Computed values

- CsCaHF2 [P4/mmm]: PET-MAD-S 1.6 (machine-learned potential) volume 19 Å³/atom
- D022 vanadium trialuminide, Bi substituting for Al (site 1 of 2), 1 out of 27: BEEF-vdW (remark: doubtful: it includes the strain energy of another functional's geometry) substitution energy 3.4 eV
- Ca8As5P [I-4], neutral Ca vacancy (site 2 of 2), 28-atom cell, from the pure elements: WC (remark: doubtful: it includes the strain energy of another functional's geometry) defect formation energy 3.2 eV
- cadmium mercury telluride Cd₄HgTe₅ [Cm, No. 8], Hg(Te)⁰ (site 5 of 5), 30-atom cell: r2SCAN meta-GGA calculated widest gap near the Fermi level 0.860 eV; vs lab value: undoped Cd4HgTe5 (alloy, F-43m): band gap 1.05 eV (300 K, optical transmission)
- magnesium niobium sulfide MgNb₂S₄ [Pnnm, No. 58], (001) face, 5.0 Å film: HSE06 hybrid DFT (remark: doubtful) calculated band gap 0.5 eV
- titanium vanadium silicide TiVSi₄ [C2/m, No. 12], (001) face, 21.2 Å film: DFT (PBEsol) work function 4.3 eV
- yttrium manganese aluminum silicide Y₃MnAl₃Si₂ [P6̄2m, No. 189]: MS2 density of states within about 0.4 eV of the Fermi level 0.418 states/eV per atom, spin polarisation near the Fermi level -32.51 %, largest spin moment on one atom 2.447 μB
- rutile NiF₂: r2SCAN meta-GGA largest spin moment on one atom 1.740 μB; vs lab value: ordered moment 1.99 μB (rutile, powder, for Ni, neutron diffraction)